Simulation summary

Task: estimate the GFN1-xTB (tight binding) result for NbWMoS6 [Cm] (biaxial ε_∥ = -1%, (100) plane).
Answer: calculated energy band gap 0.00 eV

Task: estimate the GFN1-xTB (tight binding) result for AlB5P6 [Amm2].
Answer: volume per atom 17.6 Å3/atom

Task: estimate the PET-OMat-S (machine-learned potential) result for beta-tin Si [I41/amd].
Answer: volume per atom 15.3 Å3/atom
When Si (Fd-3m) is measured, the volume is 20.02 Å³/atom (300 K, diffraction).

Q: What does PBE+D3 give for MgSn3 [P63/mmc] (lattice parameters set to ZnSn3 values)?
A: The calculated energy band gap is 0.00 eV.